DFT results

Formula; Symmetry; Case; Theory; Remark; Result; lab value
LiSrP; P4/nmm; -; GAM; -; "G_Hill 29.14 GPa; VRH Young's modulus 70.67 GPa; C11 86.06 GPa; C12 19.36 GPa; C13 26.24 GPa"; -
ordered CoAl₀.₇₅Ga₀.₂₅Ge; I4mm; -; PET-OMat-S (machine-learned potential); -; incompressibility 118 GPa; -
W₂CuPd₃; Pmm2; -; DFT-PBEsol; -; Debye temperature from elastic wave velocities 371.6 K; -
wurtzite BP; P63mc; +1.6% uniaxial strain along [11-20]; GFN1-xTB (tight binding); -; theoretical E_gap 2.45 eV; unstrained BP (F-43m): band gap = 2.0 eV (298 K)
Mo2AlRh; Cmmm; -; HISS; -; volume per atom 14.4 A^3/atom; -
MgPbPAs; I2₁2₁2₁; -; DFT-r2SCAN; -; "volumetric mass density 5.040 g/cc; mean nearest-neighbour (NN) spacing 2.588 Å; unit cell dimension a 6.008 Å; lattice constant b 6.103 Å; lattice parameter c 12.12 Å; average distance from Pb to its 4 nearest neighbors 2.667 Å"; -
Hg5S2Se3; R3m; on the lattice of Cd5S2Se3; DFT-r2SCAN; without LO-TO splitting; top zone-centre optical mode 276 cm⁻¹; -
L10 TiAl; -; -; PET-OMAD-S (machine-learned potential); -; incompressibility 107 GPa; TiAl (γ, P4/mmm): bulk modulus = 111 GPa
Zn2GaAl2; P-3m1; -; DFT (LDA); -; volume per atom 16.8 A^3/atom; -
Zn₃V₂O₈; P1̄; -; DFT-HSE06; -; theoretical E_gap 4.26 eV; Zn3V2O8 (Cmce): band gap = 2.96 eV (powder, UV-vis absorption edge with integrating sphere)
Zn₃BiClI₂; Pm; -; r2SCAN+D4+SOC; -; volume per atom 32.2 A^3/atom; -
NaYSeTe; R3m; -; DFT-r2SCAN; -; hole effective mass mh* harmonically averaged over directions 0.428 m_0; -
BaPt₃Ga₄; P4/mmm; -; PET-OMAD-S (machine-learned potential); -; E_form -0.67 eV atom⁻¹; -
SbPSSe2; Cm; -; HSE06+D3(BJ); doubtful: the cell and its end members may not have kept one structure; mixing enthalpy with respect to C2/m P₂SSe₂ and C2/m Sb₂SSe₂ 47.70 meV atom⁻¹; -
SeS₃; P1; -; rVV10; -; volume per atom 25.8 A^3/atom; -
CoNiCuAl3; P3m1; -1.6% biaxial strain in the (11-20) plane; DFT-r2SCAN; -; "electron-phonon coupling constant λ 0.198; electron mean free path at 300 K 20.51 nm"; -
SrEuPt₂Ge₆; Amm2; -; PBEsol+U+SOC; -; theoretical E_gap 0.00 eV; -
CoPtAl₅; Cm; -; DFT-HSE06; -; theoretical E_gap 0.00 eV; -
Sc₃Zn₂Ga; P3̄m1; biaxial ε∥ = +0.8%, (0001) plane; DFT-r2SCAN; without LO-TO splitting; top zone-centre optical mode 237 cm⁻¹; -
WCu₅Al₄; P4/mmm; -; SevenNet-l3i5 (machine-learned potential); doubtful: it relaxed to a cell whose proportions differ from the given one's by over 8%; volume per atom 13.5 A^3/atom; -
rutile-type CrO₂; -; -; DFT-HSE06; "not the ground state; doubtful"; theoretical E_gap 0.94 eV; -
ordered In₀.₂₅Ga₀.₇₅As₀.₂₅Sb₀.₇₅; R3m; -; DFT (LDA); -; volume per atom 27.9 A^3/atom; -
LaYAuGe; Amm2; -; DFT-PBEsol; -; incompressibility 75 GPa; -
Zn₂SiO₄; Cmc2₁; -; OFR2; -; volume per atom 9.0 A^3/atom; Zn2SiO4 (R-3): volume = 12.46 Å³/atom (diffraction)
MnNiIrSn; Pmmm; -; PBEsol+SOC; -; magnetic moment 1.01 μB/atom; -
T′-La₂CuO₄; -; biaxial ε∥ = -2%, (001) plane; DFT-r2SCAN; -; "unit cell dimension a 3.911 Å; lattice parameter c 12.80 Å; volumetric mass density 6.875 g/cc; mean nearest-neighbour (NN) spacing 2.183 Å; minimum distance from Cu to its nearest neighbors 1.956 Å; largest Cu–ligand distance in the first coordination shell 1.956 Å"; "unstrained La2CuO4 (Cmce): density = 7.03 g/cm³ (single crystal, annealed in N2); unstrained La2CuO4 (tetragonal, I4/mmm): a = 3.81, c = 13.18 Å"
Cd2SSe; R3m; -3% biaxial strain in the (0001) plane; PBEsol on HSE06 bands + spin-orbit coupling; -; "orientation-averaged electron mobility at 300 K 582.8 cm2/V·s; average electron mobility μe parallel to the strain plane at 300 K 564.8 cm2/V·s; 300 K electron mobility, perpendicular to the plane of strain 618.7 cm2/V·s; μp at 300 K (isotropic average) 66.51 cm2/V·s; average μh in the strain plane at 300 K 89.78 cm2/V·s; mobility of holes along the normal to the strained plane at T = 300 K 19.99 cm2/V·s"; -
TaNi2Cu; I-4m2; on the lattice of ZrNi2Cu; DFT-HSE06; -; magnetic moment 0.16 μB/atom; -
Cd3Zn4Se7; R3m; -1% biaxial strain in the (0001) plane; DFT-PBEsol; -; lowest Γ-point phonon frequency excluding acoustic modes (imaginary reported as negative) 21.00 cm⁻¹; -
ordered CsLaZn₀.₅Cd₀.₅Se₃; Amm2; -; DFT-PBEsol; -; "vt (polycrystal) 1.334 km/s; Debye temperature from elastic wave velocities 139.5 K"; -
ordered Hf₁.₅Ti₀.₅Pd; P4mm; -2.4% biaxial (001) strain at constant perpendicular cell length; MACE-MPA-0 (machine-learned potential); -; "energy difference ΔE with respect to the unstrained lattice 20.36 meV atom⁻¹; average in-plane stress (tensile positive) -7.615 GPa"; -
LaTiN₂; P4/mmm; -; PET-OMat-S (machine-learned potential); -; E_form -1.37 eV atom⁻¹; -